{"compound": "Ni6Y12Si", "space_group": "#204", "method": "r2SCAN meta-GGA", "elastic modulus c11 [GPa]": 96.4, "elastic modulus c12 [GPa]": 42.8, "elastic modulus c44 [GPa]": 23.6}
{"compound": "MgLaNaPoO6", "space_group": "#11", "method": "r2SCAN meta-GGA", "magnitude of CQ(La) [MHz]": 64.0, "frequency of the uppermost La NQR line [MHz]": 13.6, "principal EFG component Vzz at the Mg site [×10²¹ V/m²]": -0.198, "ηQ(Mg)": 0.44, "magnitude of CQ(Mg) [MHz]": 0.952, "frequency of the uppermost Mg NQR line [MHz]": 0.276}
{"compound": "Ru2Nb2Y", "space_group": "#139", "method": "r2SCAN meta-GGA", "average Y Bader charge [e]": 1.70, "average Nb Bader charge [e]": 0.84, "average Ru Bader charge [e]": -1.69}
{"compound": "HfIn2I4Br2", "space_group": "#12", "method": "r2SCAN+rVV10", "average In Bader charge [e]": 0.72, "average Hf Bader charge [e]": 2.16, "average I Bader charge [e]": -0.57, "average Br Bader charge [e]": -0.65}
{"compound": "BiZrCa", "space_group": "#129", "method": "r2SCAN+rVV10", "ΔHf [eV atom⁻¹]": -0.7}
{"compound": "LaAuIn", "space_group": "P-62m", "method": "r2SCAN meta-GGA", "small-sphere absorption in water over the 400–700 nm range [μm²/μm³]": 17, "small-sphere absorption in water over the 700–1350 nm range [μm²/μm³]": 4.3}
{"compound": "Ca5Ba4", "space_group": "#139", "method": "r2SCAN meta-GGA", "first-neighbor distance r(Ba–Ca) [Å]": 4.03, "smallest calcium–calcium separation d_min [Å]": 4.06}
{"compound": "SnMnCo2", "space_group": "#123", "method": "r2SCAN meta-GGA", "magnetization M [μ_B/atom]": 1.3, "expt.": "SnMnCo2 (Fm-3m): saturation moment per atom 1.225 μB (polycrystal, 4.2 K, magnetisation at 70 kOe)"}